We ran HSEsol on K7Ba8Nb8(SH)S31 (space group P1, No. 1) and found that its calculated energy gap is 2.79 eV.

We ran HSE06 on CaHg2O2 (space group R-3m, No. 166) and found that its calculated energy gap is 2.22 eV.

We ran r2SCAN on GdLu7Mo12O48 (space group P1, No. 1) and found that its calculated energy gap is 4.39 eV.

When SrB2O2S2 (space group Pbcn, No. 60) is calculated with HSE06, the calculated energy gap is 5.06 eV.

When Ca2BeP2 (space group Ibam, No. 72) is calculated with HSE06, the calculated energy gap is 1.50 eV.

We ran DD-r2SCANH with spin-orbit coupling on Y3CuSiSe7 (space group P63, No. 173) and found that its calculated energy gap is 2.52 eV.

We ran HSE06 on gadolinium orthoaluminate (GdAlO3) (space group R-3c, No. 167) and found that its calculated energy gap is 6.57 eV. In the lab, GdAlO3 (Pnma) shows an optical gap of 7.08 eV (host exciton energy).

When HfNi2Cu4Ga6 (space group Immm) is calculated with PBEsol, the calculated energy gap is 0.00 eV.

When LiGaSe2 (space group I-42d) is calculated with HSE06, the calculated energy gap is 3.24 eV. As measured, it has a band gap of 3.4 eV (powder, optical band gap).

When potassium trithiostannate (K2SnS3) (space group P-1, No. 2) is calculated with PBEsol, the calculated energy gap is 2.22 eV.

We ran DD-r2SCANH with spin-orbit coupling on LiSr3AlAs2Se2 (space group P2/m, No. 10) and found that its calculated energy gap is 1.96 eV.

We ran r2SCAN on V4Au2C3 (space group R-3m, No. 166) and found that its calculated energy gap is 0.00 eV.

When neodymium oxytungstate (Nd2WO6) (space group I41/acd, No. 142) is calculated with HSE06 (remark: 4f levels left out), the calculated energy gap is 4.43 eV.

We ran HSE06 on Cs3Ir2H9 (space group R-3c, No. 167) and found that its calculated energy gap is 3.64 eV.

We ran HSE06 on ordered Ba3.5Sr0.5Pb3TiO12 (space group R3, No. 146) and found that its calculated energy gap is 1.64 eV.

When Mg3S3Cl4 (space group Cm, No. 8) is calculated with HSE06, the calculated energy gap is 2.74 eV.